Q: What does DFT-r2SCAN give for CsBaLaIrO6 in F-43m (remark: the crystal is unstable)?
A: The ΔE for O2 release is 1.42 eV per molecule.

Q: What does DFT-r2SCAN give for Sc2GaN3 in Pnma?
A: The atomic volume is 13.7 Å^3/atom.

Q: What does r2SCAN+U give for F6 In1 Ti1 in P-1?
A: The atomic volume is 14.1 Å^3/atom.

Task: estimate the DFT-r2SCAN result for Ni4 Pd11 Se2 Zn1 in Pmmm (remark: the magnetic order is undecided).
Answer: largest local moment 1.04 μ_B, net magnetization 0.00 T, absolute value of the spin polarization at E_F 0.00 % and energy advantage of parallel spin alignment over the best alternative arrangement -1 meV per magnetic atom

Experiment gives Cs2 S1 (Pnma) a volume of 39.93 Å³/atom (diffraction).
Task: estimate the r2SCAN+rVV10 result for Cs2 S1 in P6_3/mmc.
Answer: atomic volume 43.9 Å^3/atom

Q: What does r2SCANh give for Cr2 O4 Si1 in Fddd?
A: The net spin moment is 0.00 Bohr magnetons per atom.

Task: estimate the r2SCAN+U result for Mo2O5 in C2/c.
Answer: theoretical bandgap energy 1.39 eV

Q: What does DFT-r2SCAN give for In3 O3 Sc1 in R-3?
A: The net spin moment is 0.00 Bohr magnetons per atom.